AlCa4CdNi4 (Pmmm) by r2SCAN meta-GGA -> volume 20.2 Å3/atom
C14H8S6 (P21/c), at 2 GPa by r2SCAN+D3(BJ) -> volume 11.5 Å3/atom; vs measured: C14H8S6 (P21/c) at ambient pressure: volume = 13.42 Å³/atom (298 K, diffraction)
AsIn3NSb (Cm) by r2SCAN meta-GGA -> volume 25.8 Å3/atom
GaMo4Se4Te4 (F-43m) by DFT (PBEsol) -> volume 22.9 Å3/atom; vs measured: volume = 23.03 Å³/atom (diffraction)
O6SbYZr (P312) by MACE-MPA-0 (machine-learned potential) -> volume 13.8 Å3/atom
In3GaAs2Sb2 (Fmm2), +1.5% biaxial strain in the (001) plane by DFT (PBEsol) -> volume 30.0 Å3/atom
AlBi2O6Ru (R-3m) by DFT (PBEsol) -> volume 11.8 Å3/atom
Ga2Mg2O5 (P63/mmc) by MACE-MPA-0 (machine-learned potential) -> volume 11.3 Å3/atom
ordered Sr0.5Ca0.5PbTe2 (Cmmm) by HSE06 hybrid DFT -> volume 34.8 Å3/atom
ordered Hf0.4Zr0.4Ti0.2Se2 (R3m) by DFT (PBEsol) -> volume 20.7 Å3/atom
Al6O (R-3m) by B3PW91 -> volume 21.5 Å3/atom
AlLaSi2 (P-3m1) by rev-vdW-DF2 -> volume 21.8 Å3/atom; vs measured: volume = 21.80 Å³/atom (diffraction)